[HSE06] Pd3PtS4 [P42/m]: theoretical E_g (direct) = 0.87 eV, theoretical band gap including spin-orbit coupling = 0.76 eV, theoretical minimum direct band gap with spin-orbit coupling = 0.76 eV
[r2SCAN] Fe2Pd3Pt3 [Pmmm]: atomic volume = 14.5 Å3/atom
[r2SCAN+rVV10 shifted to the HSE06 gap] triclinic C10H8N14O10 [P-1]: refractive index extrapolated to infinite wavelength = 1.84, electronic dielectric constant = 3.39, refractive index at 589 nm = 1.92, birefringence in the long-wavelength limit = 0.328, optical anisotropy Δn (589 nm) = 0.383, Abbe no. = 12
[r2SCAN] rhombohedral CuMn3Cr8Se16 [R3m]: C11 = 114 GPa, C12 = 58.0 GPa, C13 = 55.1 GPa, C33 = 116 GPa, C44 = 25.2 GPa, C14 = -3.6 GPa
[r2SCAN] hexagonal Sc2SeS [P63/mmc]: colour parameter L* = 78, a* (CIELAB colour) = -3, CIELAB b* = 23, C*_ab = 23
[r2SCAN+rVV10] Nd3MnBi5 [P63/mcm]: intensity reflection coefficient at 450 nm = 51 %, intensity reflection coefficient at 550 nm = 54 %, intensity reflection coefficient at 633 nm = 53 %, intensity reflection coefficient at 650 nm = 53 %
[r2SCAN] tetragonal Sc2NiPt9 [P4/mmm]: DOS at the Fermi level = 0.85 per eV per atom
[r2SCAN] monoclinic Sc2Zr3Si4 [P21/c]: DOS at the Fermi level = 0.60 per eV per atom
[r2SCAN+rVV10] Cs2SeS4 [C2/m]: Bader volume averaged over Cs sites = 36.7 Å³, Bader volume averaged over Se sites = 26.2 Å³, Bader volume averaged over S sites = 28.0 Å³
[r2SCAN] rhombohedral Zr2RhAl3 [R-3m]: shear modulus G = 90.1 GPa, E = 224 GPa, Poisson ratio = 0.24, mass per unit volume = 5.94 g/cm^3, incompressibility K = 143 GPa, universal anisotropy = 0.01
[r2SCAN] type-I clathrate Ba4Au3Si20: atomic volume = 21.2 Å3/atom; vs measured: volume = 20.96 Å³/atom (diffraction)
[r2SCAN+rVV10] orthorhombic Sn2GeSe3 [Immm]: colour parameter L* = 85, a* (CIELAB colour) = -4, CIELAB b* = 0.00, C*_ab = 4